Simulation summary

Calculations on the (100) surface of In5P4As (space group I-4m2) (6.4 Å film) with PBE yield a theoretical E_gap of 0.63 eV. With HSE06, we obtain for ordered In0.2Al0.8As0.6Sb0.4 (space group Cm) a theoretical E_gap of 1.17 eV. As measured, bulk MgSiO3 (enstatite, Pbca) has a band gap of 8.8 eV (300 K, normal-incidence specular reflectance). Calculations on the (100) facet of MgSiO3 (space group C2/m) (slab thickness = 20.7 Å) with PBEsol yield a theoretical E_gap of 3.32 eV. With WC, we obtain for the (111) facet of L12 Fe3Ga (slab thickness = 8.3 Å) a theoretical E_gap of 0.00 eV. Experiment gives Mg0.5Zn0.5O (alloy) a band gap of 4.5 eV (film, metastable solid solution). With PBE, we obtain for ordered Mg0.5Zn0.5O (space group P-4m2) a theoretical E_gap of 2.00 eV. With PBE0@PBE, we obtain for α-cristobalite-like CO2 a theoretical E_gap of 9.84 eV. Calculations on a film with its surfaces parallel to the (11-20) planes of Bi (approx. thickness 14 Å, As instead of the outermost Bi) with PBE yield a theoretical E_gap of 0.00 eV. With PBE, we obtain for ordered Sn0.375Si0.375Ge0.25 (space group Cm) a theoretical E_gap of 0.00 eV. As measured, bulk Ga (Cmce) has a band gap of 0 eV (a metal, no gap). With r²SCAN, we obtain for the (010) facet of alpha-Ga (slab thickness = 3.9 Å) a theoretical E_gap of 0.00 eV. With r²SCAN, we obtain for the (11-20) facet of ordered Mg0.4Zn0.6S (space group R3m) (slab thickness = 3.9 Å) a theoretical E_gap of 3.63 eV. In the lab, Cu2HgI4 (I-42m) shows a band gap of 1.96 eV (film, optical measurement). With HSE06, we obtain for beta-Cu2HgI4 (space group I-42m) a theoretical E_gap of 1.70 eV. With optB88-vdW, we obtain for the (010) facet of Ga2AlAs3 (space group Imm2) (slab thickness = 18.3 Å) a theoretical E_gap of 1.04 eV.